Sr3CaPtO6 [R-3c]
functional: r²SCAN
remark: without LO-TO splitting
highest phonon wavenumber at q = 0 (without LO–TO splitting): 595 cm⁻¹

Mg(ClO4)2 [P21/c]
functional: r²SCAN
remark: without LO-TO splitting
highest phonon wavenumber at q = 0 (without LO–TO splitting): 1285 cm⁻¹

Ge1 Ni1 Ti1 [Pnma]
functional: r²SCAN
remark: without LO-TO splitting
highest phonon wavenumber at q = 0 (without LO–TO splitting): 313 cm⁻¹

Ba1 La2 O8 Te1 [P-1]
functional: r²SCAN
remark: without LO-TO splitting
highest phonon wavenumber at q = 0 (without LO–TO splitting): 912 cm⁻¹

Al1 F1 Ge1 Sr1 [P4/nmm]
functional: r²SCAN
remark: without LO-TO splitting
highest phonon wavenumber at q = 0 (without LO–TO splitting): 351 cm⁻¹

SrC2O4·H2O [P-1]
functional: r²SCAN
remark: has imaginary modes; without LO-TO splitting
highest phonon wavenumber at q = 0 (without LO–TO splitting): 3803 cm⁻¹

BaAu2F8 [I-4]
functional: r²SCAN
remark: without LO-TO splitting
highest phonon wavenumber at q = 0 (without LO–TO splitting): 622 cm⁻¹

Ca3 Mg1 Se4 [P4/mmm]
functional: r²SCAN+rVV10
remark: without LO-TO splitting
highest phonon wavenumber at q = 0 (without LO–TO splitting): 240 cm⁻¹

Ba1 O8 Ru2 [C2/m]
functional: r²SCAN
remark: without LO-TO splitting
highest phonon wavenumber at q = 0 (without LO–TO splitting): 916 cm⁻¹

Sc3AsO7 [C2221]
functional: r²SCAN
remark: without LO-TO splitting
highest phonon wavenumber at q = 0 (without LO–TO splitting): 872 cm⁻¹

Ge1 Se4 Sr3 [Pmn2<sub>1</sub>]
functional: r²SCAN+rVV10
remark: without LO-TO splitting
highest phonon wavenumber at q = 0 (without LO–TO splitting): 191 cm⁻¹

Ag1 Se3 Sr1 Y1 [Cmcm]
functional: r²SCAN+rVV10
remark: without LO-TO splitting
highest phonon wavenumber at q = 0 (without LO–TO splitting): 196 cm⁻¹

ordered Mg<sub>0.5</sub>Hg<sub>0.5</sub>Se [I-42d]
functional: r²SCAN+rVV10
remark: without LO-TO splitting
highest phonon wavenumber at q = 0 (without LO–TO splitting): 295 cm⁻¹

monoclinic InSe [C2/m]
functional: r²SCAN+rVV10
remark: without LO-TO splitting
highest phonon wavenumber at q = 0 (without LO–TO splitting): 220 cm⁻¹
expt.: InSe (gamma (layered), R3m): highest zone-centre phonon = 227 cm⁻¹ (Raman)

O7 Rb2 Se2 [C2/c]
functional: r²SCAN
remark: without LO-TO splitting
highest phonon wavenumber at q = 0 (without LO–TO splitting): 958 cm⁻¹

GdBiO4 [C2/c]
functional: r²SCAN
remark: without LO-TO splitting
highest phonon wavenumber at q = 0 (without LO–TO splitting): 632 cm⁻¹

Cu3 O11 V2 [C2/m]
functional: r²SCAN
remark: has imaginary modes; without LO-TO splitting
highest phonon wavenumber at q = 0 (without LO–TO splitting): 1591 cm⁻¹

Cu1 Fe4 Ni1 O8 [C2/m]
functional: r²SCAN+U
remark: without LO-TO splitting
highest phonon wavenumber at q = 0 (without LO–TO splitting): 694 cm⁻¹

F5 Fe4 O3 [Cmcm]
functional: r²SCAN+U
remark: without LO-TO splitting
highest phonon wavenumber at q = 0 (without LO–TO splitting): 711 cm⁻¹

Ca2 N3 V1 [Cmce]
functional: r²SCAN
remark: has imaginary modes; without LO-TO splitting
highest phonon wavenumber at q = 0 (without LO–TO splitting): 997 cm⁻¹

Ag2 O7 P2 Pd1 [C2/c]
functional: r²SCAN
remark: without LO-TO splitting
highest phonon wavenumber at q = 0 (without LO–TO splitting): 1163 cm⁻¹

Ba2 Bi1 In1 S5 [Cmc2<sub>1</sub>]
functional: r²SCAN+rVV10
remark: without LO-TO splitting
highest phonon wavenumber at q = 0 (without LO–TO splitting): 345 cm⁻¹

calcium bichromate [P2<sub>1</sub>]
functional: r²SCAN
remark: without LO-TO splitting
highest phonon wavenumber at q = 0 (without LO–TO splitting): 1068 cm⁻¹

orthorhombic lanthanum titanium trioxide [Pnma]
functional: PBEsol+U
remark: without LO-TO splitting
highest phonon wavenumber at q = 0 (without LO–TO splitting): 667 cm⁻¹
expt.: highest zone-centre phonon = 655 cm⁻¹ (300 K, polarized micro-Raman)